Simulation summary

rubidium hafnium chloride in R-3 by PET-OMat-S (machine-learned potential) -> mean atomic volume 31.5 Å³ per atom
B1 aluminum nitride, under biaxial strain of -2% in the (110) plane by SG4 -> mean atomic volume 8.0 Å³ per atom [measured: unstrained AlN (P63mc): volume = 10.43 Å³/atom (diffraction)]
zirconium dialuminide in P6/mmm, -1.5% [1-100] uniaxial strain by PET-MAD-S 1.6 (machine-learned potential) -> mean atomic volume 17.9 Å³ per atom
BiLaO4 in C2/c by PBEsol -> mean atomic volume 14.7 Å³ per atom
In3O4I in P4/mmm by LDA -> mean atomic volume 16.2 Å³ per atom
MgLiH3 in R3c by PBEsol -> mean atomic volume 9.2 Å³ per atom
InCsBr2 in R-3m, under biaxial strain of +0.75% in the (0001) plane by B1WC -> mean atomic volume 40.6 Å³ per atom
ordered Mg0.75Cd0.25O in P3m1 by rMS-RPBEl -> mean atomic volume 13.4 Å³ per atom
Rb6H4IBr in C2/m by PBEsol -> mean atomic volume 32.1 Å³ per atom
Ga2Al3Sb3As2 in Imm2 by TM -> mean atomic volume 26.1 Å³ per atom
Al4Pt in R-3m by EAM (force field) (remark: doubtful: it relaxed to a cell whose proportions differ from the given one's by over 8%) -> mean atomic volume 15.8 Å³ per atom
AlZn2Ti3 in P4/mmm by r2SCAN -> mean atomic volume 15.5 Å³ per atom
NbAgCo4 in F-43m by HSEsol (remark: doubtful) -> mean atomic volume 12.9 Å³ per atom
ordered Mg0.2Cd0.8Te in R3m, +0.75% [1-100] uniaxial strain by r2SCAN+rVV10 -> mean atomic volume 34.4 Å³ per atom
GeSi8C in R3m, at 4 GPa by SG4 -> mean atomic volume 17.4 Å³ per atom
KNa4I5 in R-3m by rMS-RPBEl -> mean atomic volume 39.6 Å³ per atom